Calculated properties

When Sr₃IrFeO₆ (No. 167) is calculated with PBE+U, the maximum atom-resolved spin moment is 4.180 μ_B.
We ran PBE on Cu₃VSe₂S₂ (No. 35) ((010) biaxial strain, ε = +2.4%) and found that its calculated smallest direct gap is 1.102 eV.
When Rb₂NiAs₂ (No. 63) is calculated with PBE, the atomic volume is 29.9 Å³ per atom.
When LaBiAl₂O₆ (No. 164) is calculated with MACE-MPA-0 (machine-learned potential) (remark: doubtful: the cell is unstable against strain in DFT), the elastic stiffness coefficient c11 is 112.5 GPa, the elastic stiffness coefficient c12 is 171.7 GPa, the elastic stiffness coefficient c13 is 140.2 GPa, the elastic stiffness coefficient c33 is 279.6 GPa and the elastic stiffness coefficient c44 is 106.1 GPa.
When disilicon dinitride oxide (No. 36) ((010) biaxial strain, ε = +1.2%) is calculated with SCAN, the calculated smallest direct gap is 5.320 eV.
When ScGa₂AlO₆ (No. 148) (R3̄ ordered phase, 0% dissimilar pairs) is calculated with PBE, the E_f is -2.50 eV per atom.
We ran r2SCAN on SrCaTi2O6 (Fm-3m) and found that its E_f is -3.42 eV per atom.
We ran HSE06@PBE on Na2SrGeS4 (I-42m) and found that its calculated energy gap is 3.64 eV. Experiment gives Na2SrGeS4 (R3c) a band gap of 3.8 eV (powder, optical absorption edge).